Computed values

orthorhombic NiAl₂ (space group Immm); GGA-PBE; lattice constant a: 3.164 Å; lattice constant b: 3.217 Å; lattice constant c: 7.975 Å; density: 4.609 g/cm³; mean distance to the nearest neighbour: 2.550 Å; shortest distance between two atoms: 2.532 Å
tetragonal Cs₂FI (space group P4/mbm); GGA-PBEsol; lattice constant a: 8.704 Å; lattice constant c: 4.141 Å; density: 4.358 g/cm³; mean distance to the nearest neighbour: 3.101 Å; mean distance from I to its 14 nearest neighbours: 4.051 Å
TiO2, (101) film, about 10 Å thick; GGA-PBEsol; lattice constant a: 4.594 Å; lattice constant b: 5.455 Å; mean distance to the nearest neighbour: 1.841 Å; height between the outermost atoms: 8.882 Å
rhombohedral InAl₃O₆ (space group R3), Si dopant on an Al site (site 1 of 3), 1/12 substitution; GGA-PBE; lattice constant a: 5.009 Å; lattice constant c: 13.49 Å; mean distance from the doped site to its 6 nearest neighbours: 1.830 Å; change in volume per atom: 0.404 %
Ga, slab model of the (010) surface, ca. 12 Å thick; GGA-PBE; lattice constant a: 4.587 Å; lattice constant b: 4.604 Å; mean distance to the nearest neighbour: 2.648 Å; height between the outermost atoms: 9.652 Å
trigonal MoWS₄ (space group P-3m1), In dopant on a W site, 1/8 substitution; PBE+D3(BJ); lattice constant a: 3.186 Å; lattice constant c: 24.07 Å; mean distance from the doped site to its 6 nearest neighbours: 2.531 Å; change in volume per atom: 1.655 %
GaAl7N8 (space group Pm), C substituting for N (site 2 of 8), 6.25% C; GGA-PBEsol; lattice constant a: 7.425 Å; lattice constant b: 3.133 Å; lattice constant c: 7.378 Å; mean distance from the doped site to its 4 nearest neighbours: 1.956 Å; change in volume per atom: 1.119 %
rhombohedral PbSnS₂ (space group R-3m); GGA-PBEsol; lattice constant a: 4.116 Å; lattice constant c: 20.17 Å; density: 6.565 g/cm³; mean distance to the nearest neighbour: 2.894 Å; shortest distance between two atoms: 2.877 Å; vs experiment: PbSnS2 (teallite, Pnma): density = 6.5 g/cm³ (298 K, X-ray cell volume)
LaRu2P2 (space group I4/mmm), Ba substituting for La, 1 in 5; r²SCAN; lattice constant a: 4.027 Å; lattice constant c: 11.22 Å; mean distance from the doped site to its 16 nearest neighbours: 3.392 Å; change in volume per atom: 2.447 %
trigonal HfZrTiN₃ (space group P3m1), F dopant on a N site (next to 3 Ti and 3 Zr), 1/12 substitution; GGA-PBEsol; lattice constant a: 3.147 Å; lattice constant c: 7.688 Å; mean distance from the doped site to its 6 nearest neighbours: 2.364 Å; change in volume per atom: 1.328 %
NbSnS2Se2 (space group P2/m); PBE+D3(BJ); lattice constant a: 5.759 Å; lattice constant b: 3.583 Å; lattice constant c: 6.561 Å
trigonal CoSO (space group P3m1); PBE+D3(BJ); lattice constant a: 3.016 Å; lattice constant c: 4.494 Å; density: 5.020 g/cm³; mean distance to the nearest neighbour: 2.030 Å; mean spacing of the layers: 4.494 Å
SrGaAl2Si (space group P-3m1), Au substituting for Ga, 1 in 8; r²SCAN; lattice constant a: 4.182 Å; lattice constant c: 15.34 Å; mean distance from the doped site to its 4 nearest neighbours: 2.578 Å; change in volume per atom: -0.005 %
monoclinic HfZrO₄ (space group P2₁/m); GGA-PBE; lattice constant a: 6.379 Å; lattice constant b: 3.613 Å; lattice constant c: 6.383 Å; density: 8.075 g/cm³; mean distance to the nearest neighbour: 2.075 Å; β of the conventional cell: 111.1 °
KPb2 (space group Fd-3m); GGA-PBE; lattice constant a: 9.586 Å
monoclinic Ga₂AlAsSb₂ (space group P2₁), Ge dopant on a Ga site (next to 4 Sb), 1/8 substitution; GGA-PBEsol; lattice constant a: 4.275 Å; lattice constant b: 6.917 Å; lattice constant c: 11.14 Å; mean distance from the doped site to its 4 nearest neighbours: 2.672 Å; change in volume per atom: 0.585 %
monoclinic Hf₃TiS₈ (space group P2/m); r2SCAN+D3(BJ); lattice constant a: 5.819 Å; lattice constant b: 7.144 Å; lattice constant c: 6.181 Å; density: 5.428 g/cm³; mean distance to the nearest neighbour: 2.480 Å; β of the conventional cell: 90.08 °
BiSbSe2Te (space group Cm), Cl substituting for Se (site 1 of 4), 1 in 12; r2SCAN+D3(BJ) (remark: doubtful); lattice constant a: 7.354 Å; lattice constant b: 12.54 Å
trigonal WMoSe₄ (space group P-3m1); rev-vdW-DF2; lattice constant a: 3.303 Å; lattice constant c: 26.13 Å
monoclinic Nb₂V₂CN₃ (space group Cm); GGA-PBE; lattice constant a: 10.11 Å; lattice constant b: 3.057 Å; lattice constant c: 5.291 Å; density: 7.054 g/cm³; mean distance to the nearest neighbour: 2.056 Å; β of the conventional cell: 100.4 °
monoclinic H₄FeMnO₄ (space group P2/m); rVV10 (remark: not the ground state); lattice constant a: 4.583 Å; lattice constant b: 3.318 Å; lattice constant c: 5.766 Å; density: 3.386 g/cm³; mean distance to the nearest neighbour: 1.218 Å; β of the conventional cell: 90.00 °
rock-salt NaCl (space group Fm-3m); r²SCAN; lattice constant a: 5.585 Å; vs experiment: a = 5.641 Å (single crystal, from 2d spacing of (200) planes)
orthorhombic WO₃ (space group Cmcm); GGA-PBEsol; lattice constant a: 5.453 Å; lattice constant b: 5.476 Å; lattice constant c: 7.460 Å; density: 6.914 g/cm³; mean distance from W to its 6 nearest neighbours: 1.922 Å; vs experiment: WO3 (P21/c): density = 7.16 g/cm³ (specific gravity)
rock-salt NaBr (space group Fm-3m), Te dopant on a Br site, 1/16 substitution; GGA-PBE; lattice constant a: 6.075 Å; mean distance from the doped site to its 6 nearest neighbours: 3.152 Å; change in volume per atom: 2.013 %
tetragonal LiAlSi (space group P4/nmm), Cd dopant on an Al site, x_Cd = 6.25%; r²SCAN; lattice constant a: 3.999 Å; lattice constant c: 6.714 Å; mean distance from the doped site to its 12 nearest neighbours: 2.876 Å; change in volume per atom: 0.692 %
GeSe, S dopant on a Se site in a sheet, 1/18 substitution; GGA-PBE; lattice constant a: 3.960 Å; lattice constant b: 4.264 Å; height between the outermost atoms: 2.656 Å; mean distance from the doped site to its 3 nearest neighbours: 2.482 Å; change in area per atom: -0.261 %
trigonal CdHg₂Te₃ (space group P3m1); GGA-PBEsol; lattice constant a: 4.614 Å; lattice constant c: 11.28 Å
triclinic In₂Ga₄P₃As₃ (space group P1); r²SCAN; lattice constant a: 6.968 Å; lattice constant b: 6.982 Å; lattice constant c: 6.993 Å
beta-FeB (space group Pnma); GGA-PBE; lattice constant a: 5.410 Å; lattice constant b: 2.946 Å; lattice constant c: 3.995 Å; density: 6.953 g/cm³; mean distance to the nearest neighbour: 1.965 Å; shortest distance between two atoms: 1.792 Å; vs experiment: a = 5.505 Å (powder XRD, on the paper's own axes), density = 6.75 g/cm³
L11 CoPt; GGA-PBE; lattice constant a: 2.705 Å; lattice constant c: 12.92 Å; density: 15.46 g/cm³; mean distance to the nearest neighbour: 2.660 Å; shortest distance between two atoms: 2.660 Å; vs experiment: CoPt (P4/mmm): density = 15.5 g/cm³ (equiatomic permanent-magnet alloy)
trigonal NbWS₃Te (space group P3m1), Ta dopant on a Nb site, 1/4 substitution; PBE+D3(BJ); lattice constant a: 3.228 Å; lattice constant c: 12.77 Å; mean distance from the doped site to its 3 nearest neighbours: 2.407 Å; change in volume per atom: 0.045 %
monoclinic In₂PAs (space group Pm), Ga dopant on an In site (site 6 of 6), 1/12 substitution; GGA-PBEsol; lattice constant a: 7.286 Å; lattice constant b: 4.205 Å; lattice constant c: 10.31 Å; mean distance from the doped site to its 4 nearest neighbours: 2.451 Å; change in volume per atom: -1.697 %